monoclinic Ta₂Mo₂AsP₃ (Cm); PET-OMat-S (machine-learned potential); volume per atom: 15.7 Å3/atom
orthorhombic sodium selenate (Fddd); DFT-r2SCAN; εs: 5.7
orthorhombic Au₄In₄SnSb₃ (gold indium tin antimonide) (Amm2); DFT-PBEsol; volume per atom: 24.5 Å3/atom
orthorhombic silicon carbide (Cmc2₁), In_Si defect (site 2 of 2), under +2% of biaxial strain in the (11-20) plane, 25% In; WC (remark: doubtful); net spin magnetic moment per cell: 0.164 μB; maximum spin magnetic moment on a single atom: 0.069 μB
TiSnS4 (C2/m), sheet, 2 layers; DFT-PBE (remark: doubtful); near-Fermi-level density of states (DOS, window half-width ≈ 0.2 eV): 0.148 states/eV per atom
tetragonal ordered Cs₀.₅Li₀.₅Br (P4/nmm), (100)-oriented surface, 13.1 Å film; HSE06@PBE; calculated E_gap: 5.29 eV
2H-WS2 (P63/mmc), sheet, 4 layers; DFT (LDA); E_vac − E_CBM: 4.31 eV; vs experiment: WS2 (R3m): electron affinity = 3.62 eV (film, 1 layer, inverse photoemission with UPS)
rhombohedral Y₂ScGaN₄ (yttrium scandium gallium nitride) (R3m), neutral V_Y defect (site 2 of 2), 32-atom cell, from the pure elements; MACE-MPA-0 (machine-learned potential); defect formation energy: 6.01 eV